Computed values

We ran DFT (r2SCAN) on Cs₂YF₅ (P4/mmm, #123) and found that its mean atomic volume is 25 Å^3/atom.
We ran DFT (PBE) on LaPt (Cmcm, #63) and found that its mean atomic volume is 26 Å^3/atom.
We ran r2SCAN+D4 on P₂IBrCl₆ (Cm, #8) and found that its mean atomic volume is 33 Å^3/atom.
When Ho₆PtAu (Amm2, #38) is calculated with DFT (r2SCAN), the mean atomic volume is 27 Å^3/atom.
We ran r2SCAN+rVV10 on NaTl₂BiF₆ (R-3, #148) and found that its mean atomic volume is 17 Å^3/atom.
Experiment gives Ag3VO4 (C2/c) a volume of 14.58 Å³/atom (100 K, diffraction). We ran DFT (PBE) on Ag₃VO₄ (C2/c, #15) and found that its mean atomic volume is 15 Å^3/atom.
When Cu2MgZrO4 (P-3m1) is calculated with r2SCANh, the mean atomic volume is 13 Å^3/atom.
We ran DFT (r2SCAN) on Ca5Pt3Au2 (Cmcm) and found that its mean atomic volume is 24 Å^3/atom.